DFT results

## half-Heusler NiTiGe (F-43m)
MACE-MPA-0+D3(BJ) (machine-learned potential) results
cell volume per atom: 14.6 A^3/atom

## TiZrS6 (Pm), 2D slab, 1-layer slab
PBE+D3(BJ) results
formation energy per atom: -1.20 eV per atom

## TaLaSr2As4 (100) surface (C2/m), film thickness 21.4 Å
GGA-PBE results
mean nearest-neighbour distance: 2.815 Å
geometric slab thickness excluding atomic radii: 20.37 Å
shortest interatomic distance: 2.582 Å

## In4NSb3 (P-4m2)
SCAN results
density of states N(E) averaged over approximately EF ± 0.4 eV: 0.170 states/eV per atom

## Ir2SbAsS2 (001) surface (P2_1), film thickness 5.9 Å
DFT-LDA results
conduction band minimum below the vacuum level: 4.74 eV

## AlGaN2 (P3m1), C_N (site 5 of 6), 16.7% C doping
PBE0 results
remark: doubtful
theoretical largest gap near EF: 1.727 eV
net μ_spin per cell: 0.120 μB
max. atomic spin moment ms: 0.064 μB

## AuPt (P-6m2), Hg_Au, 1 out of 18
r2SCAN meta-GGA results
substitution energy: -0.10 eV

## SnSiC2 (I-42d)
GGA-PBE results
bulk modulus: 165 GPa

## Mn (Fm-3m)
DFT-LDA results
remark: doubtful
density of states N(E) averaged over approximately EF ± 0.2 eV: 1.548 states/eV per atom
mean Fermi velocity ⟨vF⟩: 3.935 10⁵ m/s

## β-Si3N4
HSEsol results
theoretical band gap: 5.61 eV
observed: Si3N4 (amorphous): band gap 4.8 eV (photoelectron spectroscopy)

## Ti3HfSi3Ge (Pm)
WC results
formation energy per atom: -0.79 eV per atom

## In2SeS (P-6m2)
MACE-MPA-0+D3(BJ) (machine-learned potential) results
elastic modulus C44: 9.73 GPa

## AlGa2InP4 (Amm2)
HSE06 hybrid DFT results
theoretical largest gap near EF: 1.908 eV
theoretical energy gap between occupied and unoccupied states: 1.908 eV

## NbZrCN (P4/mmm), biaxially strained by +3.6% in the ordered crystal's own (001) plane
GGA-PBEsol results
length of lattice vector a: 3.290 Å
lattice constant c: 4.471 Å

## CdI2-type HfS2, Cl_S, -3% (0001) epitaxial strain, dopant fraction 1/18
PBE+D3(BJ) results
substitution energy: -0.28 eV

## GaCu6Ti (P4/mmm), Hg_Ga, 1 out of 4
GGA-PBE results
substitution energy: 0.90 eV

## TiPbSr2O6 (I4/m)
SCAN results
remark: doubtful: it includes the strain energy of another functional's geometry
formation energy per atom: -2.70 eV per atom

## NbN (110) surface (I4_1md), film thickness 5.1 Å
GGA-PBE results
conduction band minimum below the vacuum level: 2.87 eV

## corundum-type Ti2O3 (0001) surface, film thickness 7.0 Å
GGA-PBE results
surface energy σ: 1.54 J/m²

## Sn2SSe3 (P3m1), Se_Sn⁰ (next to 6 Se), 24-atom supercell, referenced to the pure elements
MACE-MPA-0+D3(BJ) (machine-learned potential) results
ΔEf: 1.57 eV

## TaLuO4 (010) surface (Pc), film thickness 5.0 Å
HSE06 hybrid DFT results
theoretical band gap: 5.70 eV

## GaInN2 (P3m1), In_Ga⁰, 36-site supercell
HSE06@PBE results
theoretical largest gap near EF: 1.468 eV
theoretical energy gap between occupied and unoccupied states: 1.468 eV
observed: In0.5Ga0.5N (alloy, wurtzite, P63mc): band gap 1.75 eV (film, 295 K, optical absorption)

## monoclinic AlGaO3 (100) surface (C2/m), film thickness 11.8 Å
GGA-PBEsol results
conduction band minimum below the vacuum level: 3.93 eV

## PdCs2Br4 (P4/mmm), Se_Br, 1 out of 16
GGA-PBEsol results
substitution energy: 2.06 eV

## NiCoB2 (Amm2), V_Co⁰, 24-atom supercell, referenced to the pure elements
MACE-MPA-0 (machine-learned potential) results
ΔEf: 1.33 eV

## Al2CuCoRu2 (100) surface (Cmmm), film thickness 4.1 Å
r2SCAN meta-GGA results
density of states N(E) averaged over approximately EF ± 0.2 eV: 0.735 states/eV per atom
spin polarization near EF: -35.75 %
max. atomic spin moment ms: 1.781 μB

## Ni4Pd (C2/m)
GGA-PBE results
length of lattice vector a: 4.477 Å
length of lattice vector b: 2.587 Å
lattice constant c: 10.44 Å
calculated density: 9.473 g cm⁻³
mean nearest-neighbour distance: 2.493 Å
mean Pd–neighbor distance (12 nearest neighbors): 2.624 Å

## Al2Ga2SiGeO10 (P1)
GGA-PBE results
calculated density: 3.918 g cm⁻³
mean nearest-neighbour distance: 1.765 Å
length of lattice vector a: 5.752 Å
length of lattice vector b: 8.122 Å
lattice constant c: 8.242 Å
mean Ge–neighbor distance (4 nearest neighbors): 1.771 Å

## TiMg2GeO6 (R3), V_Mg⁰ (site 2 of 2), 40-site supercell
optB86b-vdW results
net μ_spin per cell: 2 μB
max. atomic spin moment ms: 0.297 μB

## AlInZnO4 (Imma)
GGA-PBEsol results
formation energy per atom: -2.07 eV per atom

## YLaO3 (11-20) surface (P3m1), film thickness 7.6 Å
GGA-PBE results
remark: doubtful: it includes the strain energy of another functional's geometry
surface energy σ: 1.04 J/m²

## greenockite (CdS)
PBE0@PBE results
theoretical band gap: 2.71 eV
observed: band gap 2.42 eV (hexagonal)